| Compound | Space group | Case | lab value | Theory | Remark | Result |
|---|---|---|---|---|---|---|
| ZrTi4Nb3N8 | R3m | +3% uniaxial strain along [0001] | - | PET-OMAD-S (machine-learned potential) | - | energy relative to the unstrained structure 7.604 meV atom⁻¹; σ_uniaxial (tensile > 0) 7.964 GPa |
| Fe3CoB2 | Fmm2 | - | - | MACE-MPA-0 (machine-learned potential) | - | volume per atom 8.9 Å^3/atom |
| FeNi2Pb2 | Pnma | - | - | GGA-PBE | - | net spin moment 0.56 μ_B/atom |
| Li8SrCaB4O12 | P2/m | - | - | GGA-PBE | - | a 8.383 Å; b-axis lattice constant 3.551 Å; c-axis length 9.244 Å; density 2.526 g/cc; mean nearest-neighbour (NN) spacing 1.651 Å; β angle of the conventional unit cell 91.28 deg |
| ScGa3O6 | Cm | - | - | GGA-PBEsol | - | volume per atom 11.2 Å^3/atom |
| cubic perovskite strontium stannate | - | +1% [111] uniaxial strain | - | GGA-PBEsol | - | energy relative to the unstrained structure 0.874 meV atom⁻¹; σ_uniaxial (tensile > 0) 2.081 GPa |
| SrMnOS | R3m | pressure: 4 GPa | - | GGA-PBE | - | a 3.687 Å; c-axis length 17.62 Å; density 4.577 g/cc; mean nearest-neighbour (NN) spacing 2.467 Å; ⟨dNN⟩ (Mn site, 6-fold coordination) 2.492 Å |
| BaMo6S8 | R-3 | +1.6% biaxial (0001) strain at constant perpendicular cell length | - | GGA-PBEsol | - | energy relative to the unstrained structure 3.956 meV atom⁻¹; average in-plane normal stress (+ tensile, − compressive) 1.986 GPa |
| MnCl2 | C2/m | -3% biaxial strain in the (001) plane | - | r²SCAN | doubtful | electron effective mass 1.71 m₀ |
| Hf3ZrSe8 | P-42m | - | - | AM05 | - | volume per atom 23.0 Å^3/atom |
| In3GaN4 | Pm | - | - | GGA-PBEsol | - | a 8.169 Å; b-axis lattice constant 3.436 Å; c-axis length 8.212 Å; density 6.791 g/cc; mean nearest-neighbour (NN) spacing 2.061 Å; β angle of the conventional unit cell 93.99 deg |
| GaAl2PAs2 | P3m1 | - | - | GW (G0W0@PBE) | - | computed minimum direct energy gap 1.859 eV |
| Ba2BiSbS6 | C2/m | +3% [100] uniaxial strain | - | GGA-PBE | - | longest Bi bond length in the first coordination shell 2.812 Å; average Poisson strain -1.046 % |
| YScInN3 | Imm2 | - | - | MACE-MPA-0 (machine-learned potential) | without LO-TO splitting | highest-frequency Γ mode without LO–TO splitting 508 cm-1 |
| Pb2BiNbO6 | P4/mmm | - | - | GGA-PBE | - | density of states N(E) averaged over approximately EF ± 0.2 eV 0.188 states/eV per atom |
| TaNbC | P-3m1 | - | - | r²SCAN | - | lowest Γ-point phonon frequency excluding acoustic modes (imaginary reported as negative) 76.55 cm-1 |
| In2BAs3 | P3m1 | lattice parameters set to Ga2BAs3 values | - | GGA-PBE | - | density of states N(E) averaged over approximately EF ± 0.2 eV 0.081 states/eV per atom |
| LiAsP3O10H | C2 | - | - | r²SCAN | - | electron effective mass 0.85 m₀ |
| zinc-blende GaAs | F-43m | - | highest zone-centre phonon = 267.5 cm⁻¹ (zone-centre TO phonon) | PBE+D3 | without LO-TO splitting | highest-frequency Γ mode without LO–TO splitting 263 cm-1 |
| PtCuAl3 | P3m1 | +2% biaxial (0001) strain at constant perpendicular cell length | - | r²SCAN | - | lowest Γ-point phonon frequency excluding acoustic modes (imaginary reported as negative) 103.2 cm-1 |
| CsRbHfI6 | F-43m | - | - | GGA-PBEsol | - | compression modulus 11 GPa |
| Ag4VOsO6 | C2 | - | - | PBE+U | - | net spin moment 0.33 μ_B/atom |
| Zn3S2Te | P3m1 | (0001) in-plane biaxial strain of +2% | - | DFT-LDA | - | relative change in the (0001) interplanar spacing -1.223 % |
| InGaScAlS6 | R3 | - | - | GGA-PBE | - | harmonic average of the effective mass of holes over crystal directions 0.922 m₀ |